First-principles data

Formula & Symmetry & System & Theory & Remark & Computed VBM–CBM gap [eV] & experiment \\
\hline
Na₂PtS₂ & Immm, orthorhombic & (010) surface, 16.5 Å film & DFT-HSE06 & - & 0.97 & - \\
PtSn4-type IrSn₄ & - & (010) surface, 11.5 Å film & vdW-DF-cx & - & 0.00 & bulk IrSn4 (I41/acd): band gap 0 eV (a metal, no gap) \\
Cu₂Ag₂TiTe₄ & C2, monoclinic & - & DFT-HSE06 & - & 1.58 & - \\
Ba₄Sr₈Mg₃In & I4mm, tetragonal & - & DFT-PBEsol & - & 0.00 & - \\
Hf₄Ti₂Si₃Ge & Cm, monoclinic & - & DFT-HSE06 & - & 0.00 & - \\
MgLaIrGe2 & I-4m2 & (100) surface, 12.5 Å film & DFT-PBEsol & - & 0.00 & - \\
Y₂AgSe & Cmcm, orthorhombic & (001) surface, 4.1 Å film & HISS & - & 0.00 & - \\
Rh₃Ni₂CuAl₆ & C2/m, monoclinic & - & HLE17 & - & 0.00 & - \\
ZrNbMn₂ & Fm3̄m, cubic & (110) surface, 4.4 Å film & DFT-HSE06 & - & 0.00 & - \\
Co₇Ge₃ & C2/m, monoclinic & (100) surface, 12.0 Å film & DFT-HSE06 & - & 0.00 & - \\
HfZr₂NbN₄ & R3m, rhombohedral & (112̄0) surface, 7.9 Å film & HSE03 & - & 0.00 & - \\
Ca2CuFeO3S & - & (100) film, about 8 Å thick, with Mn for the outermost Fe & DFT-HSE06 & doubtful & 1.13 & - \\
Y₄Mg₆Si₃Ge & P1, triclinic & - & DFT-r2SCAN & - & 0.00 & - \\
ZrTiSi₂ & Pmn2₁, orthorhombic & - & DFT (LDA) & - & 0.00 & - \\
TiS5 & Cmcm & sheet, 1 layer & DFT-r2SCAN & - & 0.00 & - \\
TaW₂S₃Se₃ & Cm, monoclinic & nanosheet, 1 layer & r2SCAN+D3(BJ) & - & 0.00 & - \\
α-cristobalite GeO2 & P41212 & (100) surface, 10.0 Å film & DFT-HSE06 & - & 5.26 & bulk GeO2 (rutile, P42/mnm): band gap 4.68 eV (10 K, optical absorption) \\
CdHg₂Mg₂S₄Se & Imm2, orthorhombic & - & r2SCAN-L & - & 0.00 & - \\
Ga₃As₂Sb & Cmc2₁, orthorhombic & - & DFT-HSE06 & - & 0.75 & - \\
Mo₃Ga₃B & Imm2, orthorhombic & - & DFT-r2SCAN & - & 0.00 & - \\
Ti2Pt2In & - & (100) film, about 7 Å thick (on the ordered crystal's own axes), with Pd for the outermost Pt & HSEsol & - & 0.00 & - \\
LaY3Zn3Ga & R3m & - & r2SCAN-L & - & 0.00 & - \\
PdTeSe & P2₁/m, monoclinic & (010) surface, 7.8 Å film & DFT-HSE06 & - & 0.00 & - \\
LiCNS & Pnma, orthorhombic & (010) surface, 9.1 Å film & vdW-DF3-opt2 & - & 3.87 & - \\
PdZrMoSe₆ & Cm, monoclinic & nanosheet, 2 layers & HSEsol & - & 0.00 & - \\
Ti₃Fe₃AsP₂ & P6̄2m, hexagonal & - & mBEEF & - & 0.00 & - \\
SrInN & P4/nmm & (100) surface, 3.8 Å film & DFT-HSE06 & - & 1.14 & - \\
Zr3Ta2C5 & - & (100) film, about 14 Å thick ({211} on the underlying cubic axes), with Al for the outermost Ta & HISS & - & 0.00 & - \\
Li₂TlMnBr₆ & P1̄, triclinic & (100) surface, 15.6 Å film & HSEsol & doubtful: the cells may differ in a second way, such as a distortion that only some of them made, so their differences needn't come from the stated change & 0.98 & - \\
RuCo4Ni & Amm2 & (010) surface, 6.3 Å film & DFT-HSE06 & - & 0.00 & - \\
Nb₃Al₈ & C2/m, monoclinic & (100) surface, 13.8 Å film & DFT-r2SCAN & - & 0.00 & - \\
B₄P₂AsSb & R3m, rhombohedral & (112̄0) surface, 5.1 Å film & DFT-r2SCAN & - & 0.00 & - \\